DFT results

Pb2SSe [Amm2] | rev-vdW-DF2 | lattice parameter a 4.389 Å | b-axis length 4.213 Å | c 11.83 Å | ρ 7.976 g/cm³ | ⟨d_NN⟩ 2.779 Å
CSi7 [R3m] | DFT-PBEsol | formation energy from the elements 0.2 eV per atom
Dy2Hf2O7 [Fd-3m], +0.5% uniaxial strain along [110] | DFT-PBEsol | volume per atom 13 Å3/atom
polar orthorhombic hafnia [Pca2₁] | r2SCANh | calculated band gap E_g 5.8 eV; vs measured: HfO2 (monoclinic, P21/c): band gap 6.0 eV (approximate)
Fe₂MnSi [Fm3̄m] | MACE-MPA-0 (machine-learned potential) | formation energy from the elements -0.3 eV per atom
Mg₃Se₂Te [P3m1] | PET-MAD-S 1.6 (machine-learned potential) | volume per atom 29 Å3/atom
F₆HgSn [P4/mmm] | PBE+D3(BJ) | volume per atom 21 Å3/atom
A15 Mo₃Pt, (111) in-plane biaxial strain of -1% | DFT-PBE | E_strain 2.010 meV atom⁻¹ | avg. in-plane stress (+ = tension) -2.254 GPa
AgMg₂Sn₂ [I4₁/amd], (100) in-plane biaxial strain of +2.25% | DFT-PBEsol | c 21.43 Å | ρ 5.550 g/cm³ | ⟨d_NN⟩ 2.818 Å | shortest Ag–neighbor distance in the first coordination shell 2.759 Å | largest Ag–ligand distance in the first coordination shell 2.895 Å | ε_zz (z normal to the (100) plane) -2.280 %
Nb₃Ti [P2/m] | MACE-MPA-0 (machine-learned potential) | formation energy from the elements 0.0 eV per atom
SnZnO2 [P4mm] | PBE+D3 (remark: doubtful: it includes the strain energy of another functional's geometry) | formation energy from the elements -1.1 eV per atom
BeHg₂S₂Se [I4̄m2] | DFT-HSE06 | calculated band gap E_g 1.1 eV
B20 cobalt monosilicide [P2₁3], (001) in-plane biaxial strain of -1.5% | GFN1-xTB (tight binding) (remark: without LO-TO splitting) | highest optical phonon frequency at Γ 439 cm^-1; vs measured: unstrained CoSi (P213): highest zone-centre phonon 420 cm⁻¹ (single crystal, infrared reflectivity)
ScCu2InO4 [P-3m1], +1% biaxial strain in the (0001) plane | MACE-MPA-0 (machine-learned potential) | E_strain 1.660 meV atom⁻¹ | avg. in-plane stress (+ = tension) 1.897 GPa
TiCl4 [P2/c] | rev-vdW-DF2 | volume per atom 25 Å3/atom; vs measured: TiCl4 (P21/c): volume 29.62 Å³/atom (150 K, diffraction)
niobium phosphide [P6̄m2], same cell size and shape as WP | DFT-PBEsol | second-order elastic constant C13 246.0 GPa | second-order elastic constant C33 535.8 GPa | second-order elastic constant C44 260.3 GPa | VRH Poisson's ratio 0.296 | polycrystalline longitudinal sound velocity 7.975 km/s | shear sound speed (polycrystalline) 4.293 km/s